Calculated properties

Crystal	Space group	System	Method	Remark	Theoretical smallest direct gap [eV]	observed
ordered InSe0.75S0.25	-	2D form	HSE06@PBE	-	2.350	-
trigonal ScCu2GaO4	#164	-	DFT (PBE)	-	1.349	-
rhombohedral Ag2BiNbO6	#148	at 2 GPa	HSE06 hybrid DFT	doubtful: the step to a band edge, which was taken from another method's bands, may not hold here	1.342	-
Mn2ZrTiO6	R3	-	PBE+U	-	1.924	-
tetragonal Sr2Hf2O5Te	#97	at 4 GPa	HSE06@PBE	-	2.913	-
θ-alumina	#12	+2% uniaxial strain along [001]	mBJ	-	6.769	unstrained Al2O3 (α, R-3c): band gap 8.7 eV (single crystal)
cubic cesium lead bromide	-	+1.8% shear strain between [001] and [110]	DFT (PBE)	-	1.703	-
K4OI2	I4/mmm	-2% biaxial strain in the (100) plane	DFT (PBE)	-	1.247	-
ZnGa2Te4	I-4	on the lattice of CdGa2Te4	HSE06@PBE	-	1.435	unstrained ZnGa2Te4 (defect chalcopyrite, I-4): band gap 1.35 eV (298 K)
cubic HfO2	Fm-3m	at 6 GPa	DFT (PBEsol)	-	3.806	HfO2 (phase not stated) at ambient pressure: smallest direct gap 5.9 eV
In2SbCl	Pmn21	+2% uniaxial strain along [010]	PBE+D3(BJ)	-	0.468	-
Cd4SSe2Te	P3m1	-1.5% biaxial strain in the (0001) plane	r2SCAN meta-GGA	-	0.389	-
Cu3AgBr4	P-43m	+2% biaxial strain in the (001) plane	GLLB-SC	-	2.009	-
orthorhombic BaCaZr2O6	#44	-	DFT (PBE)	-	3.732	-
trigonal ScInGa2O6	#164	-	HSEsol	-	3.886	-
SnSiO4	P21	-	DFT (PBEsol)	-	3.130	-
tetragonal scandium niobate	#115	-	DFT (PBE)	-	2.110	ScNbO4 (monoclinic wolframite-type, P2/c): band gap 4.8 eV (powder, UV-vis diffuse reflectance)
rhombohedral Li2TaSbO6	#146	-1% biaxial strain in the (0001) plane	r2SCAN meta-GGA	-	4.229	-
GeSiO4	Cmmm	+1.6% biaxial strain in the (001) plane	HSE06@PBE	-	4.442	-
tetragonal ordered Zr0.5Ti0.5S2	#125	started as Pban	DFT (PBE)	-	0.307	-
4H-silicon carbide	-	+4.5% biaxial strain in the (0001) plane, other dimensions held	HSE06@PBE	-	4.112	unstrained SiC (cubic, F-43m): smallest direct gap 6.0 eV (300 K)
trigonal In2Ga5AlN8	#156	-	DFT (PBE)	-	0.586	-
orthorhombic Hf2SnGeO8	#71	+2.4% uniaxial strain along [100], other dimensions held	HSE06@PBE	-	3.575	-
rhombohedral ordered Cd0.5Zn0.5Se	#160	+4.5% biaxial strain in the (0001) plane, other dimensions held	DFT (PBEsol)	-	0.518	unstrained Cd0.5Zn0.5Se (alloy, F-43m): band gap 2.1 eV (experimental value quoted from Adachi's 2009 compilation)
HfTiS4	P-3m1	+2.4% uniaxial strain along [0001]	HSE03	-	1.133	-
GeSi4C5	R3m	on the lattice of SnSi4C5	GFN1-xTB (tight binding)	-	3.307	-
tetragonal NaLiSe	#129	-	PBEsol0	-	4.101	-
monoclinic cesium tetraiodomercurate	#4	-	DFT-LDA	-	1.901	-
w-boron nitride	-	-	GW (G₀W₀@LDA)	-	10.37	BN (hexagonal (layered), P63/mmc): smallest direct gap 6.42 eV (film, 300 K, photocurrent excitation spectroscopy)
gamma-indium monoselenide	#160	-	HSE06+D4	-	1.014	smallest direct gap 1.35 eV (rhombohedral)
AlBN2	P3m1	-	GW (G₀W₀@PBE)	-	6.572	-
α-GeTe	R3m	-	r2SCAN meta-GGA	-	0.846	-